- Hf3S2Se2Te2 [P3m1], -2.25% biaxial strain in the (0001) plane: r2SCAN meta-GGA density of electronic states g(E) within roughly 0.2 eV on either side of the Fermi level 0.205 states/eV per atom
- LaYIr2Al [C2]: HSE06 hybrid DFT volume per atom 21.2 Å³/atom
- Pt4P3N5 [R3]: HSE06 hybrid DFT (remark: doubtful) formation energy -0.02 eV/atom
- BSe [R-3m], (0001) biaxial strain, ε = -0.8%: r2SCAN+D3(BJ) (remark: doubtful: the cell may not be fully relaxed) c-axis lattice thermal conductivity at room temperature 3.819 W/(m·K)
- BaNi2Pb2O7 [I4/mmm], at the lattice parameters of BaNi2Sn2O7: AM05 net magnetization 0.23 μB/atom
- TlCdBiCl6 [P312]: r2SCAN meta-GGA calculated min. direct gap 4.000 eV
- ZrSiO4 [F-43m], at the lattice parameters of TiSiO4: r2SCAN0 calculated E_g 7.53 eV; vs experiment: unstrained ZrSiO4 (I41/amd): band gap 7.1 eV (estimate from synchrotron-excited luminescence spectra)
- BaTeSe2 [P4mm], (001) biaxial strain, ε = +2%: HSE06 hybrid DFT (remark: doubtful: the k-mesh, or the interpolation on it, may be too coarse) density of electronic states g(E) within roughly 0.2 eV on either side of the Fermi level 0.180 states/eV per atom
- Zr8As3P [I4mm]: r2SCAN meta-GGA calculated E_g 0.00 eV
- CsLiTiF6 [P312]: HSE06 hybrid DFT calculated min. direct gap 7.031 eV
- Tl2PdHgF6 [C2/m]: HSE06 hybrid DFT calculated E_g 2.98 eV
- BaIrCl6 [R-3m]: SevenNet-0 (machine-learned potential) (remark: without LO-TO splitting) maximum zone-center phonon frequency (no LO-TO splitting) 323 1/cm